Calculated properties

Crystal & Space group & System & Functional & Remark & Calculated band gap Eg [eV] & measured \\
\hline
Ta2W & - & (001) film, about 10 Å thick, with Ti for the outermost Ta & HSEsol & - & 0.0 & - \\
orthorhombic GeSSe & #25 & freestanding sheet, 3-layer & HSE06+D3 & - & 0.7 & - \\
monoclinic Ti3Mo5 (010) & #12 & d_slab = 11.2 Å & hybrid DFT (HSE06) & - & 0.0 & - \\
trigonal GaAl2N2P & #156 & - & HISS & - & 0.0 & - \\
orthorhombic HfNiSi3 (100) & #65 & d_slab = 5.8 Å & hybrid DFT (HSE06) & - & 0.0 & - \\
monoclinic KAuCdS2 & #13 & - & hybrid DFT (HSE06) & - & 3.0 & - \\
rhombohedral Ge6AsNO8F6 & #146 & - & hybrid DFT (HSE06) & - & 3.5 & - \\
LaPtAs & - & (110) film, about 7 Å thick (on the ordered crystal's own axes), with Gd for the outermost La & DFT (r2SCAN) & - & 0.0 & - \\
orthorhombic Ti3Pd3GeSi2 & #44 & - & PBEsol+DMFT & - & 0.6 & - \\
tetragonal Zr2NbRh (110) & #123 & d_slab = 4.7 Å & hybrid DFT (HSE06) & - & 0.0 & - \\
cubic Mg2NF & #227 & - & hybrid DFT (HSE06) & - & 2.2 & - \\
hexagonal close-packed barium metal (0001) & - & d_slab = 3.6 Å & hybrid DFT (HSE06) & - & 0.0 & bulk Ba (Im-3m): band gap = 0 eV (a metal, no gap) \\
rhombohedral Pd2AgSn4 (10-11) & #166 & d_slab = 11.2 Å & HISS & - & 0.0 & - \\
Pb2CuO3 & Immm & - & PBEsol+DMFT & doubtful: the cells may be in different spin or electronic states, so their differences needn't come from the stated change & 0.0 & - \\
tetragonal Sc2HfIn3 (101) & #123 & d_slab = 12.2 Å & hybrid DFT (HSE06) & - & 0.0 & - \\
orthorhombic AlB2PAs2 (100) & #44 & d_slab = 3.5 Å & GW (G0W0 from PBEsol) & - & 2.8 & - \\
Ba2Ag & - & (100)-oriented film, thickness ~12 Å, Cd replacing the outermost Ag atoms & hybrid DFT (HSE06) & - & 0.0 & - \\
monoclinic dipotassium pentaselenide (010) & #12 & d_slab = 12.4 Å & GW (G0W0 from r2SCAN) & - & 2.2 & - \\
monoclinic Sn3Se4 (001) & #12 & d_slab = 6.2 Å & hybrid DFT (HSE06) & - & 1.6 & - \\
ZrAg4 & I4/m & (110) surface, 18.5 Å film & DFT (r2SCAN) & - & 0.0 & - \\
tetragonal Nb7Mo & #139 & - & hybrid DFT (HSE06) & - & 0.0 & - \\
hexagonal Mg3La3IrPd2 (10-10) & #189 & d_slab = 6.5 Å & DFT (r2SCAN) & - & 0.0 & - \\
tetragonal LaPt2ZnSi & #129 & - & vdW-DF2 & - & 0.0 & - \\
tetragonal Na2SrCoO4 & #82 & - & DFT-PBEsol & doubtful: the gap is so narrow that the bands may be crossed or inverted & 0.1 & - \\